DFT results

* Na3MoO3F3 (R3), ε_biax = -4.5% in the (0001) plane: PBEsol theoretical smallest direct gap 4.268 eV
* Al3NP2 (P-4m2), +1.5% [001] uniaxial strain: HSE06 theoretical smallest direct gap 1.074 eV
* cubic pyrochlore calcium pyrotantalate, -4.5% strain along [111], no Poisson relaxation: HSE06 theoretical smallest direct gap 3.719 eV, E_strain 28.66 meV/atom, uniaxial tensile stress (negative in compression) -15.92 GPa
* tetragonal strontium hafnate (I4/mcm): DD-RSH-CAM theoretical smallest direct gap 7.044 eV [experimental value: SrHfO3 (Pnma): band gap 6.1 eV (film, spectroscopic ellipsometry)]
* Cs3Cl2I (P-3m1): HSEsol theoretical smallest direct gap 4.769 eV
* Cd2Zn2SSe3 (P3m1): HSE06 theoretical smallest direct gap 1.854 eV
* Ga2SiS (I-42d), +2% strain along [100], no Poisson relaxation: DD-RSH-CAM theoretical smallest direct gap 2.072 eV
* SrInGeH (P3m1): GW (G0W0@HSE06) theoretical smallest direct gap 1.362 eV